{"compound": "Au3Zn", "space_group": "Cmmm", "method": "r2SCAN+D3(BJ)-ATM+SOC", "remark": "doubtful: it relaxed to a cell whose proportions differ from the given one's by over 8%", "density of states within about 0.2 eV of the Fermi level [states/eV per atom]": 0.292, "mean Fermi velocity [10⁵ m/s]": 9.470}
{"compound": "Ba2SrCaAg", "space_group": "P4/mmm, #123", "method": "vdW-DF-cx", "formation energy [eV per atom]": 0.04}
{"compound": "Cs4TlBr5", "space_group": "I4, #79", "method": "DFT-LDA", "mean electronic relative permittivity": 2.926, "long-wavelength refractive index (mean over directions)": 1.711, "birefringence (extraordinary less ordinary index)": -0.007, "lowest optical phonon at the zone centre (negative if imaginary) [cm⁻¹]": 25.61}
{"compound": "trirutile-type MgBi2O6", "system": "-0.5% biaxial strain parallel to (001)", "method": "DFT-LDA", "volume [Å³ per atom]": 12.6}
{"compound": "CsNaHgS2", "space_group": "I-4m2, #119", "method": "HSE06 hybrid DFT", "volume [Å³ per atom]": 28.5}
{"compound": "Sc2BiAsO6", "space_group": "R3m, #160", "method": "optB88-vdW", "volume [Å³ per atom]": 14.8}
{"compound": "Na2LaBiSe2S2", "space_group": "P2/m", "method": "DFT (PBEsol)", "bulk modulus [GPa]": 39}
{"compound": "WOCl4", "space_group": "I4, #79", "lab value": "volume = 23.94 Å³/atom (diffraction)", "method": "rVV10", "volume [Å³ per atom]": 23.1}
{"compound": "Cs4SiCN4", "space_group": "C2/m, #12", "method": "DFT-LDA", "calculated smallest direct gap [eV]": 1.124}
{"compound": "BaNiBr6", "space_group": "R-3m, #166", "method": "DFT (PBEsol)", "density of states within about 0.2 eV of the Fermi level [states/eV per atom]": 0.360, "shear modulus (Hill average) [GPa]": 11.54, "Young's modulus (Hill average) [GPa]": 29.89, "elastic constant C11 [GPa]": 30.21, "elastic constant C12 [GPa]": 14.78, "elastic constant C13 [GPa]": 21.21}
{"compound": "In4AlN5", "space_group": "R3m, #160", "method": "HSE06 hybrid DFT", "formation energy [eV per atom]": -0.15}
{"compound": "Sr2N2H", "space_group": "C2/c, #15", "method": "r2SCAN meta-GGA", "formation energy [eV per atom]": -0.65}
{"compound": "Mo2CoB2", "space_group": "Immm, #71", "lab value": "a = 3.166, b = 4.568, c = 7.091 Å (powder XRD, on the paper's own axes)", "method": "r2SCAN meta-GGA", "lattice constant a [Å]": 3.155, "lattice constant b [Å]": 4.538, "lattice constant c [Å]": 7.078, "density [g/cm³]": 8.930, "mean distance to the nearest neighbour [Å]": 2.087, "shortest distance from B to its first shell of neighbours [Å]": 1.866}
{"compound": "Mg4Co", "space_group": "I4/m", "method": "HSE06 hybrid DFT", "lowest optical phonon at the zone centre (negative if imaginary) [cm⁻¹]": 161.5}
{"compound": "1T-HfS2", "space_group": "P-3m1, #164", "system": "+1% biaxial strain parallel to (0001)", "method": "HSE06+D3(BJ)", "volume [Å³ per atom]": 21.3}
{"compound": "NbCo", "space_group": "Pmma, #51", "method": "r2SCAN+rVV10", "volume [Å³ per atom]": 13.8}
{"compound": "In2GaAlS4", "space_group": "I-4, #82", "method": "HSE06 hybrid DFT", "formation energy [eV per atom]": -0.70}
{"compound": "RbCsAg4P2", "space_group": "I-4m2", "method": "DFT (PBEsol)", "formation energy [eV per atom]": -0.14}
{"compound": "AuMnSb", "space_group": "P4/nmm, #129", "method": "PBEsol+SOC", "remark": "not the ground state", "calculated band gap [eV]": 0.00}
{"compound": "L21 TaCo2Al", "system": "(001)-plane biaxial strain: -2.25%, cell clamped out of plane", "lab value": "unstrained TaCo2Al (Fm-3m): ordered moment = 0.75 μB (for Co)", "method": "TASK", "density of states within about 0.2 eV of the Fermi level [states/eV per atom]": 0.189, "mean Fermi velocity [10⁵ m/s]": 5.088, "spin polarisation near the Fermi level [%]": 99.97, "largest spin moment on one atom [μB]": 1.208}
{"compound": "CaCu2Sn2", "space_group": "C2/m, #12", "system": "-1.5% strain along the [001] axis, no transverse cell relaxation", "method": "HSE06 hybrid DFT", "lowest optical phonon at the zone centre (negative if imaginary) [cm⁻¹]": 97.15}
{"compound": "SiC", "space_group": "Imm2, #44", "system": "pressurized to 16 GPa", "lab value": "SiC (6H, P63mc) at ambient pressure: band gap = 3.0 eV (indirect)", "method": "HSE06 hybrid DFT", "calculated band gap [eV]": 0.97}
{"compound": "Cs2AuBr", "space_group": "R-3m", "method": "vdW-DF2", "remark": "without LO-TO splitting", "highest zone-center phonon frequency [cm⁻¹]": 78}
{"compound": "CuAu3F8", "space_group": "C2/m, #12", "method": "r2SCAN+rVV10", "volume [Å³ per atom]": 14.0}